First-principles data

β-pyrochlore KOs2O6; revTPSS; longitudinal acoustic velocity (vL): 6.07 km s⁻¹; transverse sound velocity: 3.53 km s⁻¹; Debye temperature: 476 K [expt.: Debye temperature = 280 K (β-pyrochlore)]
orthorhombic Ruddlesden–Popper La4310 (space group Cmce); r²SCANh; average volume per atom: 12.1 Å3/atom [expt.: volume = 12.16 Å³/atom (diffraction)]
rock-salt BaSe (space group Fm-3m), on the r2SCAN+rVV10 structure; r²SCANh; computed direct band gap: 3.11 eV [expt.: smallest direct gap = 3.66 eV (NaCl structure, 2 K, at X)]
sodium trihydrogen selenite (NaH3Se2O6) (space group P2_1/c); r²SCAN+D3; computed Eg: 4.73 eV [expt.: optical gap = 4.9 eV (single crystal, 298 K, approximate value, optical absorption edge)]
CaZn2 (space group Imma); r2SCAN; K0: 50 GPa
Rb2CuVS4 (space group Fddd), on the r2SCAN+rVV10 structure; DD-r²SCANH with spin-orbit coupling; computed Eg: 3.00 eV
CrCl3 (space group C2/m), on the r2SCAN+U+rVV10 structure; PBE0; computed Eg: 4.64 eV [expt.: optical gap = 3.1 eV (monoclinic layered, optical transmission)]
rock-salt potassium fluoride; PBE0; C33: 65.5 GPa; C44: 14.0 GPa; C66: 14.0 GPa [expt.: C44 = 12.5 GPa (single crystal, 300 K)]